Simulation summary

According to PBEsol, LuNi2B2C [I4/mmm] has a mean density of states in a window of roughly ±0.2 eV centred on E_F of 0.506 states/eV per atom.
According to r2SCAN, rhombohedral Cu2AgSb [R-3m, rhombohedral] (at 4.5 GPa) has a volume of 16 Å³ per atom.
At the optB88-vdW level, tetragonal Ni2FeBe [P4/mmm, tetragonal] ((001)-plane biaxial strain: +2.25%) shows a mean density of states in a window of roughly ±0.2 eV centred on E_F of 0.566 states/eV per atom, a spin polarisation near the Fermi level of -25.64 % and a maximum local spin moment of 2.699 μ_B.
At the MACE-MPA-0 (machine-learned potential) level, tetragonal CoFeMn [I4mm, tetragonal] shows a volume of 11 Å³ per atom.
At the PBEsol level, orthorhombic InS (Pnnm before geometry optimization) shows a volume of 23 Å³ per atom. Experiment gives InS (Pnnm) a volume of 23.29 Å³/atom (diffraction).
At the r²SCAN+D3(BJ) level, hexagonal SiSe2 [P63/mmc, hexagonal] (remark: doubtful: it relaxed to a cell whose proportions differ from the given one's by over 8%) shows a volume of 21 Å³ per atom. Experimentally, SiSe2 (Ibam) has a volume of 28.28 Å³/atom (diffraction).
According to rev-vdW-DF2, rhombohedral ordered Sn0.2Ge0.8S0.2Te0.8 [R3m, rhombohedral] ((0001)-plane biaxial strain: +1.6%) has an energy difference ΔE with respect to the unstrained lattice of 3.532 meV atom⁻¹ and a mean in-plane stress σ_∥ (positive = tensile) of 1.326 GPa.
According to r²SCAN+D3(BJ), Nb2SSe2Te [P3m1] (P3m1 order with 27% unlike pairs) has a mean density of states in a window of roughly ±0.4 eV centred on E_F of 0.712 states/eV per atom and an energy difference ΔE with respect to the P3m1 arrangement having 8% dissimilar-atom pairs of -4.317 meV atom⁻¹.
According to RPBE, trigonal ordered Al0.5In0.5GaO3 [P-3m1, trigonal] (remark: doubtful: it includes the strain energy of another functional's geometry) has a formation energy per atom of -1.7 eV atom⁻¹.
According to rev-vdW-DF2, a nanosheet of CaH4ZnO4 (under an in-plane biaxial strain of -1%) has an ionisation energy of 4.4 eV.
According to PBEsol, tetrataenite (FeNi) ((001)-plane biaxial strain: -0.75%) has a mean density of states in a window of roughly ±0.2 eV centred on E_F of 0.631 states/eV per atom, a mean magnitude of the group velocity on the Fermi surface of 4.629 10⁵ m/s, a spin polarisation near the Fermi level of -27.83 %, a maximum local spin moment of 2.534 μ_B, an energy difference ΔE with respect to the unstrained lattice of 1.386 meV atom⁻¹ and a mean in-plane stress σ_∥ (positive = tensile) of -2.103 GPa. Experimentally, unstrained Fe0.5Ni0.5 (alloy, Fm-3m) has an ordered moment of 2.54 μB (single crystal, for Fe, 300 K, disordered, neutron scattering).
At the rigid-ion Morse (force field) level, tetragonal rutile SnO2 shows a total-energy difference E − E_Fddd of -533.4 meV atom⁻¹.
According to PBE, Fe4In3C2 [P4/mmm] has a volume of 14 Å³ per atom.
According to Stillinger-Weber (force field), trigonal ordered Cd0.5Zn0.5Se [P3m1, trigonal] (uniaxial strain ∥ [0001]: +0.5%) has an energy difference ΔE with respect to the unstrained lattice of 0.154 meV atom⁻¹ and a stress along the uniaxial loading direction (positive for tension) of 0.401 GPa.
At the HSE06 level, cubic perovskite AlYO3 [Pm-3m, cubic] shows a calculated band-gap energy of 4.4 eV.
According to PBEsol, hexagonal InHgS2 [P63/mmc, hexagonal] has a formation energy per atom of -0.3 eV atom⁻¹.
According to MS2, a nanosheet of CdI2 has a m_e* of 0.48 m0.
At the PBEsol level, rhombohedral TaLaBa2O6 [R-3, rhombohedral] shows a calculated band-gap energy of 3.7 eV.
According to PBE, tetragonal Fe3P [I-4, tetragonal] has a magnetic moment of 1.4 μB per atom. Measurements on it find a saturation moment per atom of 1.381 μB (magnetization extrapolated to infinite field and 0 K).
At the PBEsol level, tetragonal AgTh2 [I4/mcm, tetragonal] (same cell size and shape as Th2In) shows a mean density of states in a window of roughly ±0.2 eV centred on E_F of 1.424 states/eV per atom.
According to HSE06@PBE, gamma-KNO3 has a calculated minimum direct band gap of 5.080 eV.
At the r2SCAN level, orthorhombic TiFeBiPbO6 [Imm2, orthorhombic] shows a unit-cell parameter a of 5.386 Å, a cell parameter along the b axis of 5.397 Å, a unit-cell edge length c of 9.170 Å, a density of 7.673 g/cc, an average nearest-neighbor distance ⟨d_NN⟩ of 1.980 Å and a shortest Pb–X distance (X in the first shell) of 2.516 Å.
At the PBE level, tetragonal Pb2Cu5Mn4Dy [P4/mbm, tetragonal] shows a volume of 16 Å³ per atom.
According to r²SCAN0, tetragonal ordered Ge0.2Si0.8C [I-4m2, tetragonal] has a calculated minimum direct band gap of 3.411 eV.
At the LDA level, monoclinic ZrCl4 [P2/c, monoclinic] shows a volume of 25 Å³ per atom. In the lab, it shows a volume of 27.82 Å³/atom (diffraction).
According to LDA, monoclinic IrW3Ti4Si8 [Pm, monoclinic] has a mean density of states in a window of roughly ±0.4 eV centred on E_F of 0.630 states/eV per atom.
At the PET-OMat-S+D3(BJ) (machine-learned potential) level, tetragonal ScYN2 [I41/amd, tetragonal] shows a volume of 13 Å³ per atom.
At the PBE level, orthorhombic ZrGeO4 [Cmmm, orthorhombic] (same cell size and shape as TiGeO4) (remark: without LO-TO splitting) shows an ω_max(Γ) of 891 cm⁻¹. When unstrained ZrGeO4 (I41/a) is measured, the highest zone-centre phonon is 802 cm⁻¹ (powder, Raman spectroscopy).
According to rev-vdW-DF2, trigonal ordered Hf0.5Zr0.25Ti0.25Se2 [P-3m1, trigonal] ((0001)-plane biaxial strain: -1.2%) has a mean density of states in a window of roughly ±0.4 eV centred on E_F of 0.219 states/eV per atom, an energy difference ΔE with respect to the unstrained lattice of 2.992 meV atom⁻¹ and a mean in-plane stress σ_∥ (positive = tensile) of -1.572 GPa.
According to r²SCAN+D3(BJ), monoclinic SnTiSe4 [P2/m, monoclinic] ((100)-plane biaxial strain: -2%) has a mean density of states in a window of roughly ±0.2 eV centred on E_F of 0.214 states/eV per atom, an energy difference ΔE with respect to the unstrained lattice of 6.585 meV atom⁻¹ and a mean in-plane stress σ_∥ (positive = tensile) of -2.198 GPa.
According to LDA, orthorhombic SnO [Cmce, orthorhombic] (initial space group Cmc21) has a relative energy per atom vs. the Cmce (form 1) polymorph of 0.000 meV atom⁻¹.
According to HSE06@PBE, monoclinic WZn6TeN8 [Pm, monoclinic] (uniaxial strain ∥ [001]: +1.2%) has a calculated band-gap energy of 2.5 eV.